Calculated properties

At the PET-OMat-S (machine-learned potential) level, a neutral As interstitial (Asᵢ) in monoclinic Ga₃BN₂As₂ [Cm] (32-atom cell, from the pure elements) shows a defect formation enthalpy ΔHf of 2.86 eV.
At the PBEsol+SOC level, the (100) surface of BaTiNiAs2 [I-4m2] (8.0 Å film) shows a maximum atom-resolved spin moment of 0.531 Bohr magnetons and a max. abs. orbital moment on a single atom of 0.016 Bohr magnetons.
At the r2SCAN meta-GGA level, a neutral Se vacancy defect (VSe) (site 2 of 4) in triclinic Pb₆SSe₄Te [P1] (36-atom cell) shows a calculated width of the largest electronic gap close to EF of 0.481 eV and a calculated E_gap (HOMO-LUMO) of 0.481 eV.
At the TM level, Ga3Al3B2P8 [R3m] (remark: doubtful: it includes the strain energy of another functional's geometry) shows a formation energy per atom of -0.25 eV/atom.
According to HSE12s, a hexagonal RuIr(112̄0) slab [P6̄m2] (6.8 Å film) has an electron work function of 4.65 eV.
According to r2SCAN meta-GGA, a Sr dopant on a Ti site (SrTi) in AlB2-type titanium diboride [P6/mmm] (1 in 8) has an electronic DOS in a window of about ±0.4 eV centered on the Fermi energy of 0.179 states/eV per atom.
According to r2SCAN+SOC, rhombohedral strontium hexafluorotitanate [R3̄m] (remark: doubtful: it includes the strain energy of another functional's geometry) has a formation energy per atom of -3.93 eV/atom.
At the DFT (PBEsol) level, monoclinic AlNb₂C [Cm] (remark: doubtful: it relaxed to a cell whose proportions differ from the given one's by over 8%) shows a calculated band gap of 0.00 eV. In experiments on AlNb2C (MAX phase, P63/mmc), the band gap is 0 eV (a metal, no gap).
According to SCAN+rVV10, a cubic cesium potassium antimonide(110) slab [Fm3̄m] (12.1 Å film) has an ionization energy of 2.64 eV. In experiments on CsK2Sb (Fm-3m), the ionisation energy is 1.9 eV (film, photoemission threshold).
At the r2SCAN meta-GGA level, In substituting for Sn in Ti2Sn [Cmcm] (1 in 12) shows an energy of substitution of 0.45 eV.
According to r2SCAN-L, neutral interstitial C (Cᵢ) in hexagonal BaFe₂Al₉ [P6/mmm] (24-atom cell) has an electronic DOS in a window of about ±0.4 eV centered on the Fermi energy of 0.369 states/eV per atom.
According to r2SCAN meta-GGA, Ca substituting for Sr in Sr2Pt3AgAl4 [P-4m2] (1 in 8) has an energy of substitution of -0.12 eV.
According to r2SCAN+SOC, a neutral Rh antisite on the W site (RhW) (site 1 of 2) in orthorhombic WIrRh₂ [Amm2] (32-atom cell, from the pure elements) (remark: doubtful: it includes the strain energy of another functional's geometry) has a defect formation enthalpy ΔHf of 1.51 eV.
At the rVV10 level, an ultrathin sheet of monoclinic TeSe₂ [C2] (1 layer) shows an electron affinity of 4.02 eV.
At the SOGGA level, a neutral Ca antisite on the Zn site (CaZn) in tetragonal Ca₂Pt₄ZnSi₃ [P4̄m2] (40-atom cell) shows an electronic DOS in a window of about ±0.4 eV centered on the Fermi energy of 0.508 states/eV per atom.
At the DFT (PBEsol) level, orthorhombic ZnTaNbN₄ [Imma] shows a Nb–neighbour distance averaged over the 6 closest atoms of 2.089 Å.
According to r2SCAN+SOC, a neutral Ir vacancy in K2IrBr6 [Fm-3m] (36-atom cell) has an electronic DOS in a window of about ±0.4 eV centered on the Fermi energy of 0.857 states/eV per atom.
According to HSE06 hybrid DFT, Au substituting for Nb in A15 Nb3Sn [Pm-3n] (1 in 24) has an electronic DOS in a window of about ±0.4 eV centered on the Fermi energy of 0.684 states/eV per atom.
According to EV93, Te substituting for Se (next to 2 Sn and 1 Ti) in TiSnSe4 [P2/c] (12.5% Te) has a calculated E_gap (HOMO-LUMO) of 0.000 eV.
According to MACE-MPA-0 (machine-learned potential), a Zn dopant on a Ni site (ZnNi) in tetragonal PdNi₂S₄ [I4₁/amd] (1 in 8) has an energy of substitution of 0.46 eV.
At the r2SCAN meta-GGA level, triclinic Hf₂Zr₂C₃ [P1̄] shows an electronic DOS in a window of about ±0.4 eV centered on the Fermi energy of 0.316 states/eV per atom.
According to DFT (PBEsol), a Lu dopant on an Ir site (LuIr) (site 1 of 2) in tetragonal FeIr₃ [P4/mmm] (1 in 24) has a cell parameter a of 3.789 Å, a length of lattice vector c of 3.784 Å, an average distance from the dopant site to its 12 nearest neighbors of 2.753 Å and a change in average atomic volume of 1.691 %.
According to HSE06 hybrid DFT, Rh substituting for Ir in Ca2La2Ir [P2/m] (1 in 6) has an energy of substitution of -0.04 eV.
According to rev-vdW-DF2, V2CuGa [P21/m] (remark: doubtful: it includes the strain energy of another functional's geometry) has a formation energy per atom of -0.10 eV/atom.